{"formula": "GaSb", "case": "using the InSb cell parameters", "measured": "unstrained GaSb (sphalerite, F-43m): Debye temperature = 270 K (at 80 K)", "xc": "PET-OMat-S (machine-learned potential)", "longitudinal speed of sound in a polycrystal [km/s]": 3.181, "transverse speed of sound in a polycrystal [km/s]": 2.201, "elastic Debye temperature [K]": 214.9}
{"formula": "Ni2HfSi2", "sg": "I4/mmm", "case": "uniaxial strain ε = +2% along [001]", "xc": "DFT (PBEsol)", "lattice constant a [Å]": 3.683, "lattice constant c [Å]": 9.796, "density [g/cm³]": 8.800, "mean distance to the nearest neighbour [Å]": 2.371, "shortest distance from Ni to its first shell of neighbours [Å]": 2.251, "longest distance from Ni to its first shell of neighbours [Å]": 2.251}
{"formula": "Mg6Zn2Te7Se", "sg": "Imm2", "case": "-2.25% biaxial strain in the (001) plane", "xc": "TPSS", "calculated smallest direct gap [eV]": 0.669}
{"formula": "L12 In3Y", "xc": "PET-OMat-S (machine-learned potential)", "shear modulus (Hill average) [GPa]": 17.97, "Young's modulus (Hill average) [GPa]": 48.16, "elastic constant C11 [GPa]": 67.78, "elastic constant C12 [GPa]": 41.23, "elastic constant C44 [GPa]": 22.02, "Poisson's ratio (Hill average)": 0.340}
{"formula": "cubic TiBaO3", "case": "(110) plane strained biaxially by -1.5%", "measured": "unstrained TiBaO3 (Pm-3m): volume = 12.89 Å³/atom (diffraction)", "xc": "DFT (PBEsol)", "volume [Å³/atom]": 12.3}
{"formula": "Y2O3", "sg": "Pbcn", "measured": "Y2O3 (Ia-3): band gap = 5.6 eV (approximate value)", "xc": "DFT (PBEsol)", "calculated smallest direct gap [eV]": 4.205}
{"formula": "TaMo3S8", "sg": "Imm2", "case": "+4.5% biaxial strain in the (010) plane, other dimensions held", "xc": "r²SCAN+D3(BJ)", "density of states within about 0.4 eV of the Fermi level [states/eV per atom]": 0.240, "energy relative to the unstrained cell [meV/atom]": 59.23, "mean in-plane stress, positive in tension [GPa]": 10.87}
{"formula": "GaBP2", "sg": "R3m", "case": "(0001) plane strained biaxially by +1.6%", "xc": "PBE+D3", "lowest optical phonon at the zone centre (negative if imaginary) [cm⁻¹]": 145.5}
{"formula": "CoDy4Mg", "sg": "F-43m", "xc": "DFT (PBE)", "volume [Å³/atom]": 25.8}
{"formula": "Zn2MgO3", "sg": "Imm2", "case": "uniaxial strain ε = +1% along [010]", "xc": "PET-MAD-S 1.6 (machine-learned potential)", "volume [Å³/atom]": 11.8}
{"formula": "SnO2", "sg": "P3221", "measured": "SnO2 (P42/mnm): band gap = 3.5 eV (n-type electrode)", "xc": "DFT-LDA", "calculated smallest direct gap [eV]": 1.667}
{"formula": "CoFe4Mn3", "sg": "C2/m", "xc": "DFT-LDA", "magnetic moment [μB/atom]": 1.63}
{"formula": "VSeTe", "case": "sheet, +1% uniaxial strain along a shortest lattice vector", "xc": "DFT (PBE)", "magnetic moment [μB/atom]": 0.33}
{"formula": "Sc2InGaO6", "sg": "P-3m1", "case": "-1.6% biaxial strain in the (0001) plane", "xc": "DFT (PBEsol)", "electron effective mass [m_e]": 0.30}
{"formula": "ordered Hf0.25Zr0.75Se2", "sg": "P-4m2", "xc": "SevenNet-l3i5+D3(BJ) (machine-learned potential)", "formation energy [eV/atom]": -1.11}
{"formula": "CuGaSiO4", "sg": "I212121", "case": "at 3 GPa", "xc": "r2SCAN meta-GGA", "lattice constant a [Å]": 6.638, "lattice constant b [Å]": 6.768, "lattice constant c [Å]": 6.889, "density [g/cm³]": 4.836, "mean distance to the nearest neighbour [Å]": 1.711, "mean distance from the Ga site to its 4 nearest neighbours [Å]": 1.853}
{"formula": "ordered Sn0.5Si0.5O2", "sg": "Cc", "xc": "MACE-MPA-0+D3(BJ) (machine-learned potential)", "remark": "without LO-TO splitting", "highest zone-center phonon [cm-1]": 1030}
{"formula": "Y3Sc3InN7", "sg": "R3m", "case": "-1.5% uniaxial strain along [0001]", "xc": "DFT (PBE)", "remark": "doubtful", "hole mass (harmonic mean over directions) [m_e]": 0.635}
{"formula": "PbIr3", "sg": "Pm-3m", "xc": "AM05", "formation energy [eV/atom]": 0.47}
{"formula": "NbGaC2", "sg": "P63mc", "case": "+3% (11-20) biaxial strain, out-of-plane dimension fixed", "xc": "WC", "calculated smallest direct gap [eV]": 0.715}
{"formula": "PdFe7", "sg": "Im-3m", "xc": "MACE-MPA-0 (machine-learned potential)", "remark": "without LO-TO splitting", "highest zone-center phonon [cm-1]": 273}
{"formula": "Sn2VS5Se", "sg": "P3m1", "xc": "r²SCAN+rVV10", "density of states within about 0.2 eV of the Fermi level [states/eV per atom]": 0.197, "spin polarisation near the Fermi level [%]": 86.37, "largest spin moment on one atom [μB]": 1.382}
{"formula": "Al2CuCo", "sg": "P4mm", "xc": "DFT (PBE)", "magnetic moment [μB/atom]": 0.15}
{"formula": "D022 NbPd3", "sg": "I4/mmm", "case": "-2.4% biaxial strain in the (100) plane", "measured": "unstrained NbPd3 (I4/mmm): volume = 15.01 Å³/atom (diffraction)", "xc": "PET-OMat-S (machine-learned potential)", "volume [Å³/atom]": 15.4}